DFT results

As measured, MgCu2O3 (Pmmn) has a band gap of 1.0 eV.
Task: estimate the PBEsol+SOC result for güggenite (MgCu<sub>2</sub>O<sub>3</sub>).
Answer: computed energy gap 0.00 eV

Task: estimate the DFT (PBEsol) result for Co2ZnSn (Fm-3m) (+2.4% biaxial strain in the (110) plane, other dimensions held).
Answer: computed energy gap 0.00 eV